Calculated properties

formula  symmetry  theory  volume [Å³/atom]  measured
tetragonal Ag2HgSiS4  I-42m  r²SCAN  22.4  -
orthorhombic LuCoAl2  Cmcm  GGA-PBE  17.0  -
monoclinic CeNi2Bi2  C2/m  GGA-PBE  22.1  -
orthorhombic Li2PbO3  Immm  r²SCAN  10.6  -
monoclinic LiAlSiO4  Pc  HSE06  11.6  LiAlSiO4 (Pna21): volume 11.54 Å³/atom (diffraction)
rhombohedral NiCrF6  R-3  GGA-PBE  12.2  -
trigonal Na3Au(N3)2  P-3m1  r2SCAN+rVV10  16.0  -
monoclinic NaSnO(AsO4)  C2/c  GGA-PBE  13.3  -